Computed values

compound  symmetry  functional  remark  result  experimental value
Al6Ge  R-3m, #166  DFT-r2SCAN  -  formation energy 0.09 eV per atom  -
Ra4Bi2O9  P-1, #2  DFT-r2SCAN  -  volume 18.7 Å³ per atom  -
hexagonal Cu3P(11-22)  -  r2SCAN+rVV10  -  surface energy 1.18 J/m²  -
YCu2O4  C2/c, #15  r2SCAN+DMFT at 600 K, paramagnetic  -  largest instantaneous local moment along one axis by DMFT 0.91 μB; paramagnet's largest lasting local moment along one axis by DMFT 0.71 μB  -
CoNi  P-6m2, #187  DFT-PBEsol  -  largest atomic moment 1.70 μB; magnetisation 1.30 T; size of the spin polarisation at Fermi level 68 %; lead of parallel spins over the best other order 87 meV per magnetic atom  Co0.5Ni0.5 (alloy, fcc, Fm-3m): saturation moment per atom = 1.173 μB (298 K); CoNi (alloy, Fm-3m): ordered moment = 1.8 μB (for Co, neutron diffuse scattering)
CuZn2MnInO5  R3m, #160  r2SCAN+U  -  bulk modulus 138 GPa  -
Ru3Si  P63/mmc, #194  DFT-r2SCAN  -  net magnetic moment 0.45 μB per atom  -
Nb2SiC  P63/mmc, #194  DFT-r2SCAN  -  density 6.74 g/cm³; energy above competing phases 65 meV/atom; cohesive energy 6.90 eV/atom; states at Fermi level 0.30 per eV per atom  -
Cr2Hg2C  P-3m1, #164  DFT-r2SCAN  -  shear modulus 42 GPa; Young's modulus 111 GPa  -
Na12Li3Nb4O16  I-43m, #217  DFT-r2SCAN  -  volume 11.2 Å³ per atom  -
Pa2Sn4O9  P1  DFT-r2SCAN  -  density 7.31 g/cm³; cohesive energy 5.88 eV/atom  -
K3Sr5Nb4V4O24  C2  DFT-r2SCAN  -  density 5.14 g/cm³; energy above competing phases 25 meV/atom; cohesive energy 6.05 eV/atom  -
ZrAs2O5  P2/c, #13  r2SCAN+rVV10  -  formation energy -2.17 eV per atom  -
YTiN  P-3, #147  DFT-r2SCAN  the magnetic order is undecided  net magnetic moment 0.05 μB per atom  -
γ-Si3N4  Fd-3m, #227  DFT-r2SCAN  -  scattering efficiency of the strongest Raman line above 50 cm⁻¹ 22.7 10⁻⁹ per cm and steradian; scattering efficiency of all the Raman lines above 50 cm⁻¹, longitudinal ones aside 49.6 10⁻⁹ per cm and steradian; share of the strongest Raman line in the spectrum's area 46 %; highest vibration at Γ, without the longitudinal shift 981 cm⁻¹  Si3N4 (P63/m): highest zone-centre phonon = 1047 cm⁻¹ (Raman)
larnite (Ca2SiO4)  -  DFT (LDA)  -  volume 11.7 Å³ per atom  volume = 12.37 Å³/atom (diffraction)